Computed values

PBE run on 2H-silicon carbide, (10-10) slab, 8.0 Å thick hydrogen-passivated film finished: calculated band-gap energy = 2.99 eV; vs experiment: bulk SiC (P63mc): band gap 3.33 eV (optical)
PET-MAD-S 1.6 (machine-learned potential) run on PdSbTe in #198 finished: formation enthalpy = -0.37 eV atom⁻¹